[PET-OMat-S (machine-learned potential)] AuSnBi2 (Pmmn): enthalpy of formation = 0.00 eV atom⁻¹
[PET-OMat-S (machine-learned potential)] Co2AgCu4 (R3m): enthalpy of formation = 0.17 eV atom⁻¹
[OFR2] ZrTi2V2N5 (I4/mmm) (remark: doubtful: it includes the strain energy of another functional's geometry): enthalpy of formation = -1.62 eV atom⁻¹
[r2SCAN] ScTiPd3Au4 (Cm): enthalpy of formation = -0.60 eV atom⁻¹
[r2SCAN] Ti2HfIr2CoAlGa (I212121): enthalpy of formation = -0.65 eV atom⁻¹
[MACE-MPA-0 (machine-learned potential)] RhPt4Al5 (P4/m) (remark: doubtful: it relaxed to a cell whose proportions differ from the given one's by over 8%): enthalpy of formation = -0.98 eV atom⁻¹
[vdW-DF3-opt2] ZrTiWTe6 (P312): enthalpy of formation = -0.46 eV atom⁻¹
[LDA] Sc2STe2 (Cm), ultrathin sheet, 1-layer: enthalpy of formation = -1.36 eV atom⁻¹
[PET-OMAD-S (machine-learned potential)] HfZrTi3N5 (I4mm): enthalpy of formation = -1.91 eV atom⁻¹
[HSE06] Ba2Au (I4/mcm) (remark: doubtful: it includes the strain energy of another functional's geometry): enthalpy of formation = -0.44 eV atom⁻¹
[PBEsol] Cs2MgBr4 (I4/mmm): enthalpy of formation = -1.83 eV atom⁻¹
[r2SCAN+SOC] RhPd (P-3m1) (remark: doubtful: it includes the strain energy of another functional's geometry): enthalpy of formation = 0.08 eV atom⁻¹
[MACE-MPA-0 (machine-learned potential)] Hf5ZrO2 (C2): enthalpy of formation = -1.44 eV atom⁻¹
[optB88-vdW] SnPt2SSe5 (Cm) (remark: doubtful: it includes the strain energy of another functional's geometry): enthalpy of formation = -0.36 eV atom⁻¹
[PET-OMat-S (machine-learned potential)] Hf4NiSi (P4/mcc): enthalpy of formation = -0.51 eV atom⁻¹
[LDA] KNaSrCaBr6 (R3): enthalpy of formation = -2.17 eV atom⁻¹
[SOGGA11] Lu5SbTeO12 (P1) (remark: doubtful: it includes the strain energy of another functional's geometry): enthalpy of formation = -2.32 eV atom⁻¹
[r2SCAN] GeP (R-3m) (remark: doubtful: it includes the strain energy of another functional's geometry): enthalpy of formation = -0.01 eV atom⁻¹ [measured: GeP (C2/m): formation enthalpy -24.3 kJ/mol (give or take 0.016, relative to white phosphorus, at 298 K, from the dissociation pressure)]
[BEEF-vdW] La3Ni3Ge2 (Cmcm) (remark: doubtful: it includes the strain energy of another functional's geometry): enthalpy of formation = -0.57 eV atom⁻¹
[PBEsol] Rb2KCu3As2 (R-3m): enthalpy of formation = -0.23 eV atom⁻¹
[HSE06] CrMnAl (I4mm) (remark: doubtful: it includes the strain energy of another functional's geometry): enthalpy of formation = 0.73 eV atom⁻¹
[SevenNet-l3i5+D3(BJ) (machine-learned potential)] CaCuF5 (C2/c) (remark: not the ground state): enthalpy of formation = -2.49 eV atom⁻¹
[PET-OMat-S (machine-learned potential)] Mo3Co2NiSi3 (P3m1): enthalpy of formation = 0.01 eV atom⁻¹
[r2SCAN] Zr4Pt4Si3Ge (Pm): enthalpy of formation = -1.20 eV atom⁻¹